Simulation summary

rhombohedral Ca$_{2}$Ga$_{2}$As (R$\bar{3}$m, No. 166) by r2SCAN → density 4.17 g/cm3, atomization energy per atom 3.38 eV atom⁻¹, electronic density of states at the Fermi level N(E$_{F}$) 0.423 per eV per atom
tetragonal CuAlGeSiAs$_{4}$ (I$\bar{4}$, No. 82) by r2SCAN → density 4.72 g/cm3, formation energy with respect to competing phases 4 meV per atom, atomization energy per atom 3.66 eV atom⁻¹
rhombohedral CaSn(BO$_{3}$)$_{2}$ (R$\bar{3}$, No. 148) by r2SCAN, of the electrons alone, at long wavelengths → birefringence 0.120, index of refraction (n) 1.760; vs experimental value: size of the birefringence = 0.118 (nordenskioldine), refractive index = 1.66 (at 589 nm, along c, mineral optical data)
hexagonal HfSb (P6$_{3}$/mmc, No. 194) by r2SCAN → cell volume per atom 25 A^3/atom
orthorhombic indium oxyiodide (Pmmn, No. 59) by optB86b-vdW → formation enthalpy -1.1 eV atom⁻¹
monoclinic VMoO$_{5}$(OH) (Cm, No. 8) by HSE06 → calculated band-gap energy 4.4 eV
rhombohedral Ca$_{2}$CoFeO$_{6}$ (R$\bar{3}$, No. 148) by r2SCAN+U → formation enthalpy -2.0 eV atom⁻¹
monoclinic Dy$_{5}$S$_{6}$ (C2/m, No. 12) by r2SCAN → cell volume per atom 23 A^3/atom
hexagonal Ba$_{6}$HgSn$_{2}$ (P$\bar{6}$2m, No. 189) by PBE → magnetization M 0.0 Bohr magnetons per atom
tetragonal CaPbCl$_{4}$ (P4/mmm, No. 123) by r2SCAN+rVV10 → formation enthalpy -2.1 eV atom⁻¹
BaB2Se4 (Cccm), temperature: 300, grain: 50 by Boltzmann equation in PET-MAD, on a structure that the potential relaxed and DFT didn't → coherence (tunnelling) conductivity normalised to total κ$_{L}$ at room temperature (BTE, MLIP force constants) 4 %, Γ$_{4ph}$/Γ$_{total}$ of heat-carrying modes (300 K, BTE, ML potential) 7 %, phonon mean free path at 50% cumulative lattice thermal conductivity at room temperature (BTE, machine-learning potential) 14.2 nm, average lattice thermal conductivity at room temperature for a grain size of 50 nm (BTE, machine-learning potential) 2.12 W/m-K
tetragonal PdSc$_{2}$RuTe$_{2}$ (P$\bar{4}$m2, No. 115) by r2SCAN → conduction-band effective mass 0.61 m_0
tetragonal LiSc$_{2}$O$_{3}$ (I4$_{1}$/amd, No. 141) by PBEsol → density 4.00 g/cm3, electronic density of states at the Fermi level N(E$_{F}$) 0.19 per eV per atom
rhombohedral Li$_{3}$PtSi (R3m, No. 160) by PBEsol → smallest principal value of the phonon-limited resistivity tensor at room temperature 8.50 μΩ-cm, resistivity anisotropy ρ$_{max}$/ρ$_{min}$ 21.20, phonon contribution to the electrical resistivity at 77 K (Ziman formula) 1.82 μΩ-cm, relative temperature coefficient of the electron-phonon resistivity, d(ln ρ)/dT, at room temperature 0.39 % per K, electron momentum relaxation time at room temperature (Drude model) 15.0 fs, Drude plasma frequency ω$_{p}$ from PBEsol 5.11 eV
cubic Cs$_{2}$AgI (Fm$\bar{3}$m, No. 225) by r2SCAN+rVV10 → mean refractive index change per unit pressure 70.31 10⁻³ per GPa, maximum stress-optic constant C 2.33 per TPa, maximum M$_{2}$ (longitudinal acoustic mode) 67.77 10⁻¹⁵ s³/kg, max. Brillouin FOM (n⁷p²/ρv) 611 10⁻⁹ m² s/kg
TaGe2 (Fddd) by r2SCAN+rVV10 → cell volume per atom 18 A^3/atom; vs experimental value: TaGe2 (P6222): volume = 15.79 Å³/atom (diffraction)
tetragonal ZrHg$_{5}$Cd$_{3}$ (I4mm, No. 107) by r2SCAN+rVV10 → magnetization M 0.0 Bohr magnetons per atom
rhombohedral AgNOF$_{6}$ (R3, No. 146) by r2SCAN+D4 → magnetization M 0.0 Bohr magnetons per atom
trigonal Mg$_{2}$Ga$_{2}$N (P$\bar{3}$m1, No. 164) by r2SCAN+rVV10 → cell volume per atom 16 A^3/atom
tetragonal YSn$_{3}$As$_{4}$ (P4/mmm, No. 123) by r2SCAN → density 6.37 g/cm3, atomization energy per atom 3.60 eV atom⁻¹, electronic density of states at the Fermi level N(E$_{F}$) 0.312 per eV per atom
orthorhombic SrBiO$_{2}$Br (Cmcm, No. 63) by HSE06 → calculated lowest direct bandgap 4.49 eV, density 6.34 g/cm3, formation energy with respect to competing phases -66 meV per atom
Sr$_{2}$LuNbO$_{6}$ double perovskite by G0W0@r2SCAN → minimum over k of E$_{c}$(k) − E$_{v}$(k) in r2SCAN-based G0W0 5.40 eV, r2SCAN-based G0W0 direct–fundamental gap difference 0.09 eV
YAgBi2 (P4/nmm) by PBEsol with the coupling to phonons → Sommerfeld coefficient 3.51 mJ/(mol K²)
BaAl3Ge (I4mm) by r2SCAN → width of the photon-energy interval showing hyperbolic behaviour 0.00 eV, chroma √(a*² + b*²) 1, lightness L* 81, a* value 0.00, b* value -1, smallest principal plasma frequency ħω_p 3.40 eV